DFT results

Calculations on CsPbTlCl6 (P312, no. 149) with PET-MAD-S 1.6+D3(BJ) (machine-learned potential) yield a formation enthalpy of -1.42 eV atom⁻¹. Calculations on ordered ReS0.5Se0.5Te (P3m1, no. 156) with LDA yield a formation enthalpy of -0.02 eV atom⁻¹. With PET-OMat-S (machine-learned potential), we obtain for cubic aluminum nitride (F-43m, no. 216) (+3% (001) biaxial strain, out-of-plane dimension fixed) a total energy per atom referenced to zero strain of 24.31 meV/atom and an avg. in-plane stress (+ = tension) of 11.44 GPa. Calculations on La2CN2O2 (P-3m1, no. 164) (with the lattice vectors of Y2CN2O2) with PBEsol yield a calculated energy gap of 3.89 eV. With B1WC, we obtain for WSTe (P-3m1, no. 164) (+1.6% isotropic strain within the (0001) plane) a calculated min. direct gap of 2.025 eV. Calculations on SrMoF6 (I4/m) (-2% uniaxial strain along [110]) with vdW-DF-C09 yield a magnetic moment of 0.25 μ_B/atom. With HSE06+D3, we obtain for ε-indium monoselenide (uniaxial strain ε = -2% along [0001]) a lattice parameter along the a axis of 4.037 angstrom, a length of lattice vector c of 16.78 angstrom, a mass per unit volume of 5.436 g/cc, a mean nearest-neighbor separation of 2.639 angstrom, a shortest Se–neighbor distance in the first coordination shell of 2.639 angstrom and a longest Se–X distance (X = first-shell neighbor) of 2.640 angstrom. In the lab, unstrained InSe (P-6m2) shows a = 4.005, c = 16.64 Å (X-ray diffraction). In the lab, unstrained InSe (phase not stated) shows a density of 5.55 g/cm³. Calculations on KMgP (P4/nmm, no. 129) with AM05 yield an atomic volume of 25.0 Å3/atom. Calculations on Al5N2P3 (Imm2, no. 44) with MACE-MPA-0 (machine-learned potential) yield a formation enthalpy of -0.80 eV atom⁻¹. Calculations on Zn7S2Se2Te3 (R3m) with Stillinger-Weber (force field) yield a lowest q = 0 optical phonon frequency ν_opt (minus sign if imaginary) of 30.78 cm-1. With HSE06, we obtain for CdHg2MnS4 (Cm) (remark: not the ground state) a formation enthalpy of -0.61 eV atom⁻¹. With r2SCAN, we obtain for KAgH3 (I4/mmm) (remark: doubtful) an effective mass of electrons of 0.14 m_0. With HSE06, we obtain for Ga3AlNAs3 (Pm, no. 6) an atomic volume of 19.2 Å3/atom. With HSE06, we obtain for bismuth arsenate (I41/a, no. 88) a calculated min. direct gap of 4.568 eV. With SCAN+rVV10, we obtain for ordered Mg0.75Cd0.25Te0.25S0.75 (R3m, no. 160) (uniaxial strain ε = -0.5% along [11-20]) a total energy per atom referenced to zero strain of 0.547 meV/atom and an applied uniaxial stress (σ > 0 for tension) of -0.166 GPa. With PBEsol, we obtain for Rb4HCl2Br (P2/m) (on the lattice of Cs4HCl2Br) a calculated min. direct gap of 3.205 eV. Calculations on K2SeO3 (P-3m1, no. 164) with LDA yield an average high-frequency dielectric constant of 2.655, an isotropically averaged refractive index n(λ → ∞) of 1.629 and a Δn (ne − no) of -0.054. With PBEsol on HSE06 bands + SOC, we obtain for ordered Sc0.5In0.5N (C2/m, no. 12) an isotropically averaged electron mobility μe at 300 K of 246.6 cm2/V·s. Calculations on Hf2NbC2 (R-3m) with PET-OMAD-S (machine-learned potential) yield a lowest q = 0 optical phonon frequency ν_opt (minus sign if imaginary) of 106.6 cm-1. With MACE-MPA-0 (machine-learned potential), we obtain for Pb5Au2O8 (I4/mmm, no. 139) a formation enthalpy of -0.86 eV atom⁻¹. Calculations on BaBiPO6 (P312) with PBEsol+D3(BJ) yield a calculated min. direct gap of 1.784 eV. With PBEsol+SOC, we obtain for Ca2MnNi2 (C2/m, no. 12) a N(E) within ~0.4 eV of EF of 0.729 states/eV per atom, a highest spin magnetic moment among all atomic sites of 3.416 Bohr magnetons and a largest magnitude of the atomic orbital moment μL of 0.016 Bohr magnetons. Calculations on Ca2MnO3 (P-3m1, no. 164) with PET-OMat-S (machine-learned potential) (remark: without LO-TO splitting) yield a highest-frequency Γ mode without LO–TO splitting of 497 cm-1. Calculations on LaHfPd2 (P4/mmm, no. 123) with r2SCAN yield a formation enthalpy of -0.70 eV atom⁻¹.